DFT results

Task: estimate the HSE06 result for RbKS5 (rubidium potassium sulfide) [Cm] (under 1.5 GPa).
Answer: calculated smallest direct gap 2.496 eV

Task: estimate the DD-PBE0 result for Ga3AlN4 (gallium aluminum nitride) [Amm2] (uniaxially strained by +1.5% along [001]).
Answer: calculated smallest direct gap 3.575 eV
As measured, Ga3AlN4 (alloy, P63mc) has a band gap of 3.95 eV (film, 106 nm, 300 K, spectroscopic ellipsometry).

Task: estimate the GLLB-SC result for B2PSb [R3m] (+4.5% biaxial strain in (0001), no Poisson relaxation).
Answer: calculated smallest direct gap 1.152 eV

Q: What does HSE06 give for Li5PTe [P4/mmm]?
A: The calculated smallest direct gap is 2.335 eV.

Task: estimate the HSE06 result for Sr2BN2Cl [R-3m] (in the unit cell of Sr2BN2Br).
Answer: calculated smallest direct gap 3.775 eV

Task: estimate the r2SCAN result for HfSiO4 [I41/amd] (-2% uniaxial strain along [110]).
Answer: calculated smallest direct gap 6.372 eV

Q: What does PBEsol give for LaScO3 (lanthanum scandium oxide) [R3c] (in the unit cell of YScO3)?
A: The calculated smallest direct gap is 4.410 eV.
In the lab, unstrained LaScO3 (Pnma) shows a band gap of 6.0 eV (onset of optical conductivity).

Q: What does HISS give for K2GeSnBi2 [P3m1]?
A: The calculated smallest direct gap is 0.404 eV, the shear modulus (Hill average) is 14.77 GPa, the Young's modulus (Hill average) is 36.69 GPa, the elastic constant C11 is 52.06 GPa, the elastic constant C12 is 16.27 GPa and the elastic constant C13 is 11.78 GPa.

Task: estimate the HSE06 result for Ge3Se4O2 [P1] (+2.4% biaxial strain in (010), no Poisson relaxation).
Answer: calculated smallest direct gap 2.352 eV

Q: What does r²SCAN+rVV10 give for PbCdSeTe [P3m1] (under 4.5 GPa)?
A: The calculated smallest direct gap is 0.358 eV.

Task: estimate the LDA result for BaCaTe2 (barium calcium telluride) [R-3m].
Answer: calculated smallest direct gap 2.060 eV

Q: What does AM05 give for TiHfGe2O8 [Cmmm]?
A: The calculated smallest direct gap is 1.278 eV.

Task: estimate the AM05 result for InAl4Sb5 [Cm] (on the lattice of GaAl4Sb5).
Answer: calculated smallest direct gap 1.291 eV

Task: estimate the M05-2X result for MgCdSSe [P3m1] (+1% biaxial strain in the (0001) plane).
Answer: calculated smallest direct gap 4.504 eV

Task: estimate the DD-RSH-CAM result for ScInN2 (scandium indium nitride) [R-3m] (under 9 GPa).
Answer: calculated smallest direct gap 3.968 eV

Q: What does r²SCAN+rVV10 give for Cs2LiInF6 (cesium lithium indium fluoride) [P-3m1] (+0.75% shear, axes [11-20] and [0001])?
A: The calculated smallest direct gap is 6.583 eV.